DFT results

Formula & Symmetry & Case & Method & Remark & Result & measured \\
\hline
Ti2MnCu & Fm-3m & - & r2SCAN & - & mass density 6.57 g/cm^3; decomposition energy ΔE$_d$ (compound minus competing phases) 73 meV per atom; E$_{coh}$ per atom 4.19 eV atom⁻¹; total DOS at the Fermi energy 0.88 per eV per atom & - \\
rhombohedral K$_3$Ir$_2$O$_6$F$_3$ & #167 & - & r2SCAN & - & bulk elastic modulus 32 GPa & - \\
hexagonal ScZrS$_2$ (scandium zirconium sulfide) & #194 & (20$\bar{2}$1) surface plane & r2SCAN+rVV10 & - & surface energy per unit area 1.5 J/m2 & - \\
cubic La$_2$O$_3$ & #206 & non-spin-polarized & r2SCAN & - & volume 18 Å3/atom & La2O3 (Ia-3): volume 18.62 Å³/atom (diffraction) \\
Ge3N4 & P-43m & - & r2SCAN & - & calculated band gap 2.2 eV & - \\
monoclinic Li$_6$Mn$_2$O$_5$F$_3$ & #12 & - & r2SCAN+U & - & formation energy per atom -2.5 eV atom⁻¹ & - \\
tetragonal Mn-Cu compound MnCu$_2$ & #139 & - & r2SCAN & - & bulk elastic modulus 136 GPa & - \\
tetragonal Mn-Zn compound Mn$_3$Zn & #123 & - & r2SCAN & - & magnetic moment per atom 1.0 Bohr magnetons per atom & - \\
monoclinic Sc$_3$ZrRu$_2$CuCd & #12 & - & r2SCAN+rVV10 & - & bulk elastic modulus 124 GPa & - \\
Rb2HgP & P63/mmc & (0001) surface & r2SCAN+rVV10 & - & surface energy per unit area 0.2 J/m2 & - \\
monoclinic CuTi$_2$O$_5$ (copper titanium oxide) & #15 & - & r2SCAN+U & - & largest atomic magnetic moment 0.71 Bohr magnetons; J$_s$ 0.00 T; ferromagnetic stabilization energy relative to the lowest competing magnetic order -13 meV per magnetic atom & - \\
trigonal BaSrTiF$_6$ (barium strontium titanium fluoride) & #156 & - & r2SCAN+U & the magnetic order is undecided & largest atomic magnetic moment 1.45 Bohr magnetons; J$_s$ 0.16 T; ferromagnetic stabilization energy relative to the lowest competing magnetic order 0.0 meV per magnetic atom & - \\
monoclinic MnAlZrO$_5$ (manganese aluminum zirconium oxide) & #14 & - & r2SCAN+U & - & mass density 5.18 g/cm^3; decomposition energy ΔE$_d$ (compound minus competing phases) 81 meV per atom & - \\
tetragonal Pt$_5$Si$_2$ (platinum silicide) & #87 & - & r2SCAN & - & volume 16 Å3/atom & - \\
tetragonal AlV$_2$O$_4$ (aluminum vanadium oxide) & #91 & - & r2SCAN+U & - & elastic shear modulus 75 GPa; Young's modulus 200 GPa & - \\
monoclinic Sc$_2$V$_3$Sb$_4$ (scandium vanadium antimonide) & #11 & - & r2SCAN+rVV10 & - & volume 21 Å3/atom & - \\